## SnGeSi4 (P3m1)
PET-OMAD-S (machine-learned potential) results
Hill-averaged shear modulus G_H: 38.67 GPa
Young's modulus E in the Hill approximation: 98.49 GPa
C11: 130.8 GPa
C12: 44.73 GPa
C13: 39.88 GPa
C33: 141.0 GPa

## orthorhombic Y₃Au₃Ag₃Al₂Ga (Imm2), [001] axis strained by +3.6%, remaining dimensions unchanged
PET-MAD-S 1.6 (machine-learned potential) results
remark: without LO-TO splitting
highest phonon wavenumber at q = 0 (without LO–TO splitting): 201 cm^-1

## tetragonal ordered Cs₀.₅Rb₀.₅CdAs (P4mm)
r²SCAN results
remark: doubtful: two programs disagree under PBEsol
c-axis lattice thermal conductivity at 300 K: 0.574 W/(m K)

## ScGaCO (P63mc), on the lattice of ScAlCO
HSE06 results
calculated band gap: 2.22 eV

## trigonal CdHg₅S₂Te₄ (P3m1)
Stillinger-Weber (force field) results
mean atomic volume: 30.6 Å³/atom

## orthorhombic ordered Hg₀.₂₅Cd₀.₇₅S₀.₂₅Te₀.₇₅ (Amm2)
r²SCAN results
remark: doubtful: the gap is so narrow that the bands may be crossed or inverted
calculated lowest direct band-gap energy E_dir: 0.114 eV

## rhombohedral ordered Mg₀.₄Hg₀.₂Zn₀.₄Te (R3m)
r2SCAN+D3(BJ)+SOC results
formation energy per atom: -0.64 eV per atom

## Au2ZnSiS4 (I-42m)
r2SCAN+SOC results
remark: doubtful
orientationally averaged effective hole mass (harmonic average): 0.331 m_e

## orthorhombic Bi₂ZrO₅ (Cmc2₁)
optB86b-vdW results
remark: doubtful: it includes the strain energy of another functional's geometry
formation energy per atom: -2.14 eV per atom

## orthorhombic V₂Ni₂PtPd (Pmm2)
WC results
mean atomic volume: 12.6 Å³/atom

## BeZn2Te3 (P3m1), at 1 GPa
CHGNet 0.3.0 (machine-learned potential) results
remark: without LO-TO splitting
highest phonon wavenumber at q = 0 (without LO–TO splitting): 428 cm^-1

## In6N4PAs (P3m1)
HSE06 results
remark: doubtful: it includes the strain energy of another functional's geometry
formation energy per atom: 0.09 eV per atom

## WPtCd (P4/nmm), +3% biaxial strain in the (001) plane
HSE06 results
softest optical mode frequency at q = 0 (negative if unstable): -36.17 cm^-1

## MnP-type PtGe (Pnma), +0.75% biaxial strain in the (100) plane
r²SCAN results
longest Ge bond length in the first coordination shell: 2.687 Å
(100) out-of-plane strain: -0.805 %

## orthorhombic ordered Mg₀.₅Hg₀.₅S₀.₇₅Te₀.₂₅ (Cmmm)
PET-OMat-S (machine-learned potential) results
formation energy per atom: -0.54 eV per atom

## rock-salt ZnS (Fm-3m)
PBEsol results
remark: without LO-TO splitting
highest phonon wavenumber at q = 0 (without LO–TO splitting): 107 cm^-1
experiment: ZnS (F-43m): highest zone-centre phonon 277 cm⁻¹ (Raman scattering at room temperature)